Computed values

1. Pd3Sn5Y2 in Cmc21: DFT-r2SCAN atomic volume 21.9 Å³/atom
2. BaO8SrY4 in Pmc21: DFT-r2SCAN largest eigenvalue of κ_lat (r2SCAN, phonon BTE, T = 300 K) 6.50 W/(m·K)
3. calcium ferrite-type In2O4Sr, gap: G0W0, wavelength: 589, thickness: 500: G0W0 from r2SCAN theoretical target G0W0 bandgap for the scissors-shifted spectrum 3.95 eV [observed: band gap 3.6 eV (tunnel structure)]
4. Cr3Mo in Cmcm, (130)-oriented surface, spin polarization neglected: DFT (LDA) WF 4.51 eV
5. Cd3BeSe4 in P-43m: DFT-r2SCAN crystal density 5.40 g cm⁻³, formation energy ΔE_cp relative to the most competing phases 41 meV/atom, crystal binding energy relative to isolated atoms 2.91 eV/atom
6. AgGaMg2Se4 in I-42m: DFT-HSE06 theoretical band-gap energy 2.49 eV
7. Fe4NaSb12 skutterudite: DFT-r2SCAN atomic volume 23.1 Å³/atom
8. TiFeSb in F-43m: DFT-r2SCAN site magnetic moment (max.) 2.06 μ_B, magnetisation μ_0M 0.21 T, unsigned degree of spin polarisation at E_F 85 %
9. Ga2La3Pd6 in Im-3m: DFT-r2SCAN heat of formation -0.84 eV/atom
10. SbAsTe3 in C2/m: r2SCAN+rVV10 magnetic moment per atom 0.00 μB per atom
11. Al4Sb2SeSn in I-42m: r2SCAN+rVV10 atomic volume 27.9 Å³/atom
12. BiCuOTe in P4/nmm: DFT-r2SCAN (remark: without spin-orbit coupling) theoretical band-gap energy 0.06 eV [observed: band gap 0.4 eV (optical measurement)]